Benchmark for C6H15NO2 (P-1)

Volume. Calculations give 8.01 Å³/atom with r2SCAN+rVV10. Measurements give 8.81 Å³/atom (diffraction).